First-principles data

- Zr2PbGeS6Se2 (Cm), -0.5% biaxial strain in the (100) plane: TASK calculated smallest direct gap 1.204 eV
- Hf<sub>2</sub>NbIn (P4/mmm): HSE12 (remark: doubtful) mean Fermi velocity 5.447 10⁵ m/s
- SnGe2Si5 (R3m): PBEsol volume 22.3 Å³/atom
- L10 VIr (P4/mmm): HSE06 lowest optical phonon at the zone centre (negative if imaginary) 179.3 cm⁻¹
- MoTiSiGe<sub>3</sub> (C2): r2SCAN formation energy -0.26 eV/atom
- CaOsO<sub>4</sub> (I4<sub>1</sub>/a): r2SCAN magnetic moment 0.00 μB/atom
- ordered La<sub>3</sub>Sn<sub>0.5</sub>Si<sub>0.5</sub>C (Fm-3m): PET-MAD-S 1.6 (machine-learned potential) Poisson's ratio (Hill average) 0.240, longitudinal speed of sound in a polycrystal 4.519 km/s, transverse speed of sound in a polycrystal 2.643 km/s, elastic Debye temperature 290.2 K
- Y4HfZrP6 (Cmmm): r2SCAN volume 21.1 Å³/atom
- VO<sub>2</sub>(R): vdW-DF-cx volume 9.7 Å³/atom [experiment: volume 9.77 Å³/atom (diffraction)]
- Sc<sub>2</sub>GaN<sub>3</sub> (I4/mmm), +1% biaxial strain in the (001) plane: r2SCAN energy relative to the unstrained cell 2.424 meV/atom, mean in-plane stress, positive in tension 3.493 GPa
- Rh<sub>2</sub>CdGa<sub>3</sub> (Fmmm): PET-MAD-S 1.6 (machine-learned potential) volume 17.8 Å³/atom
- Ti<sub>2</sub>RuPdGa<sub>2</sub> (P-6m2), at 12 GPa: r2SCAN lowest optical phonon at the zone centre (negative if imaginary) 29.63 cm⁻¹
- Zn<sub>7</sub>S<sub>4</sub>Se<sub>3</sub> (R3m): PET-OMat-S (machine-learned potential) shear modulus (Hill average) 30.57 GPa, Young's modulus (Hill average) 78.84 GPa, elastic constant C11 105.6 GPa, elastic constant C12 45.96 GPa, elastic constant C13 33.87 GPa, elastic constant C33 123.8 GPa
- trirutile-type MgBi<sub>2</sub>O<sub>6</sub>, -0.5% biaxial strain in the (001) plane: r2SCAN strain normal to the (001) plane 0.358 %
- TiV2Ru (F-43m): r2SCAN formation energy -0.31 eV/atom
- HfTaNbC3 (Imm2), -1.5% uniaxial strain along [100], other dimensions held: SevenNet-0 (machine-learned potential) lowest optical phonon at the zone centre (negative if imaginary) 89.10 cm⁻¹